PBE run on ZrNbAu2 (Amm2, #38) finished: E_form = -0.23 eV/atom
rev-vdW-DF2 run on WSeTe (P-6m2, #187), under biaxial strain of -1% in the (0001) plane (remark: without LO-TO splitting) finished: highest phonon wavenumber at q = 0 (without LO–TO splitting) = 290 1/cm
PBEsol run on TaSiC2 (P6_3mc, #186), shear strain of +1.8% between the [1-100] and [11-20] directions finished: calculated band gap = 0.00 eV
PBEsol run on Sr2ZnTeO6 (C2/m, #12), under biaxial strain of +1.5% in the (001) plane finished: electron effective mass m* = 0.37 m0
PBEsol run on GeBiSbSe4 (I-4m2, #119), at a pressure of 4.5 GPa finished: V/N = 24.5 Å^3/atom
LDA run on Pb2InNbO6 (P4/mmm) finished: E_form = -2.02 eV/atom
SevenNet-0 (machine-learned potential) run on Na3Cl2Br (P-6m2, #187), under biaxial strain of -1.5% in the (0001) plane finished: V/N = 24.2 Å^3/atom
r2SCAN+rVV10 run on Al2Cu (P-3m1, #164), under biaxial strain of +2.4% in the (0001) plane finished: calculated band gap = 0.00 eV; vs lab value: unstrained Al2Cu (Al2Cu type, I4/mcm): band gap 0 eV (a metal, no gap)
r2SCAN+rVV10 run on Sn2Ge2SSe3 (Pm), +3% biaxial strain in the (001) plane finished: V/N = 25.8 Å^3/atom
HSE03 run on IGZO (R3m, #160), under biaxial strain of +0.75% in the (0001) plane finished: calculated smallest direct gap = 2.549 eV; vs lab value: unstrained InGaZnO4 (R-3m): band gap 3.27 eV (powder, optical gap)
PBEsol run on LaBiAl2O6 (P42/mcm), at 8 GPa finished: relative volume change = -3.669 %
vdW-DF-C09 run on NiPt (P-6m2, #187), +2.4% strain applied along the [0001] axis finished: D(E) averaged from about 0.2 eV below to about 0.2 eV above EF = 1.816 states/eV per atom, average Fermi velocity = 2.452 10⁵ m/s, spin polarization near EF = -76.25 %, largest single-site spin moment (m_max) = 0.801 Bohr magnetons, longitudinal stress in uniaxial tension (+) or compression (−) = 6.335 GPa; vs lab value: unstrained Ni0.5Pt0.5 (alloy, Fm-3m): ordered moment 0.28 μB (for Ni, magnetic diffuse neutron scattering)
TPSS run on MgHfTa2O8 (P2) finished: calculated band gap = 3.99 eV
GLLB-SC run on BaTiS2H2 (Pmm2) finished: directionally averaged hole effective mass (harmonic mean) = 0.376 m0
PBE+D3(BJ) run on Zr2Sn2SSe7 (Cm), -4.5% biaxial strain in the (100) plane, other dimensions held finished: average nearest-neighbour interatomic distance = 2.632 Å, smallest first-neighbour distance of sulfur = 2.490 Å, maximum first-shell S–neighbour separation r_max = 2.684 Å
PBE run on Cd6SeSTe4 (P3), -1.2% uniaxial strain along [1-100] finished: electron effective mass m* = 0.06 m0